First-principles data

| Compound | Symmetry | System | Functional | Remark | Result | measured |
|---|---|---|---|---|---|---|
| ScBi2FeO6 | R3 | -1% biaxial strain in the (0001) plane | PBE | - | magnetization M 0.50 μB per atom | - |
| B5N4P | R3m | -4.5% biaxial strain in the (0001) plane | GFN1-xTB (tight binding) | - | cell volume per atom 6.6 Å³ per atom | - |
| Ba₂Hf₂P₃Cl₃ | #187 | (0001) plane strained biaxially by -4.5%, remaining dimensions unchanged | PBEsol | doubtful | E_strain 31.63 meV per atom | - |
| B2 TiCo | Pm-3m | - | PBE | without LO-TO splitting | highest optical phonon frequency at Γ 229 cm⁻¹ | - |
| Co₃PdSi₄ | #146 | biaxially strained by +2% in the (101̄0) plane | PET-OMat-S (machine-learned potential) | - | E_strain 8.946 meV per atom; average in-plane stress (tensile positive) 6.022 GPa | - |
| TaMoS₃Se | #156 | - | optB88-vdW | - | DOS within ~0.2 eV of EF 0.425 states/eV per atom | - |
| ordered Zn₀.₅Cd₀.₅WO₄ | #3 | +1.6% [100] uniaxial strain | PBE | doubtful | mh* (harmonic average over directions) 2.382 m_e | - |
| CoAg | P-6m2 | - | LDA | - | magnetization M 0.78 μB per atom | - |
| Ga5AsSb4 | Imm2 | -0.75% uniaxial strain along [100] | PBE | - | E_strain 0.461 meV per atom; uniaxial stress σ (positive in tension) -0.607 GPa | - |
| ZnGeN2 | R3m | - | PET-MAD-S 1.6 (machine-learned potential) | without LO-TO splitting | highest optical phonon frequency at Γ 801 cm⁻¹ | ZnGeN2 (Pna21): highest zone-centre phonon = 785.9 cm⁻¹ (single crystal, polarized micro-Raman) |
| SrAl₂ZrO₆ | #121 | at 10 GPa | PBEsol | - | mh* (harmonic average over directions) 0.950 m_e | - |
| Bi₃Sb₃SeS₂Te₆ | - | two-dimensional structure, in-plane strain: -1.6%, biaxial | PBEsol | doubtful | ionisation energy 4.84 eV | - |